First-principles data

Compound	Symmetry	System	measured	Functional	Remark	Computed bandgap [eV]
C$_{20}$H$_{17}$N$_3$O$_3$	P1	under 0.5 GPa	-	mTASK	-	3.83
In$_5$Ga$_3$N$_8$	C2/m	-	-	HSE12	-	1.77
ramsdellite TiO2	Pnma	+3% uniaxial strain along [010]	unstrained TiO2 (tetragonal): band gap 3.1 eV	DD-r2SCANH	-	4.39
SrRuFeO$_6$	P$\bar{3}$1c	ε$_{biax}$ = -1.5% in the (0001) plane	-	mBEEF	doubtful: the gap is so narrow that the bands may be crossed or inverted	0.09
SrMg$_3$SnN$_4$	Cm	-	-	HSE12	-	2.40
Sn2CrTe6	C2/m	-	-	HSE06	-	0.00
cubic SrSnO3	Pm-3m	-	SrSnO3 (Pnma): optical gap 4.1 eV (roughly, an indirect gap, at an unstated temperature)	HSE06	-	3.17
Nb5MnRh4	P4/mmm	-	-	PBEsol	-	0.00
GaBrF	P-1	-	-	LDA	-	2.48
C$_{14}$H$_{10}$N$_4$S$_4$	C2/m	ε = -3.6% along [001], all other strain components zero	-	HSE06+D3(BJ)	-	0.00
Cr$_2$MoSe$_4$Te$_2$	P3m1	under 4.5 GPa	-	HSEsol	not the ground state; doubtful	0.00
Hf$_2$WV$_2$Se$_{10}$	P$\bar{3}$m1	-	-	HISS	-	0.00